With rigid-ion Morse (force field), we obtain for Mg3Zn2O5 (Immm) an average volume per atom of 9.3 Å^3/atom.
With DFT-PBE, we obtain for ordered Zr0.5Ti0.5Si (Pmn2_1) an average volume per atom of 16.4 Å^3/atom.
With DFT-PBE, we obtain for ZrTi3O8 (I-42m) an average volume per atom of 10.6 Å^3/atom.
With PET-OMat-S+D3(BJ) (machine-learned potential), we obtain for ordered Hf0.75Ti0.25S2 (P2/m) an average volume per atom of 20.8 Å^3/atom.
Measurements on AsO4Sb (P21/m) find a volume of 14.65 Å³/atom (diffraction). Calculations on AsO4Sb (P2_1/m) with SevenNet-0+D3(BJ) (machine-learned potential) yield an average volume per atom of 14.9 Å^3/atom.
With PET-OMat-S (machine-learned potential), we obtain for FeMnNi2 (P4/mmm) an average volume per atom of 11.6 Å^3/atom.
In experiments on K2O3Sn2 (R-3m), the volume is 21.28 Å³/atom (diffraction). Calculations on rhombohedral K2O3Sn2 (R-3m) with MACE-MPA-0 (machine-learned potential) yield an average volume per atom of 23.0 Å^3/atom.
Calculations on ordered InP0.5Sb0.5 (R3m) with SevenNet-0 (machine-learned potential) yield an average volume per atom of 31.4 Å^3/atom.
With PET-OMat-S (machine-learned potential), we obtain for TaNb3Mo2 (P-3m1) an average volume per atom of 17.4 Å^3/atom.
Experimentally, CsH2O4P (P21/m) has a volume of 14.67 Å³/atom (diffraction). Calculations on monoclinic CsH2O4P (P2_1/m) with DFT-PBE yield an average volume per atom of 15.5 Å^3/atom.
Calculations on AlAsGaIn2P3 (Cm) with PBEsol+D3(BJ) yield an average volume per atom of 22.8 Å^3/atom.
In the lab, Sn (I41/amd) shows a volume of 27.06 Å³/atom (298 K, diffraction). With DFT-PBEsol, we obtain for Sn (P6_3/mmc) an average volume per atom of 34.8 Å^3/atom.
With DFT-PBEsol, we obtain for Al6As2PSb3 (Cm) an average volume per atom of 25.6 Å^3/atom.
Experiment gives KNi2Se2 (I4/mmm) a volume of 20.49 Å³/atom (diffraction). Calculations on KNi2Se2 (I4/mmm) with SevenNet-0 (machine-learned potential) yield an average volume per atom of 20.9 Å^3/atom.
Measurements on PbS (Fm-3m) find a volume of 26.06 Å³/atom (250 K, diffraction). Calculations on PbS (P6_3mc) with PET-OMAD-S (machine-learned potential) yield an average volume per atom of 26.1 Å^3/atom.
With DFT-PBEsol, we obtain for PPbSY (P4/mmm) an average volume per atom of 23.7 Å^3/atom.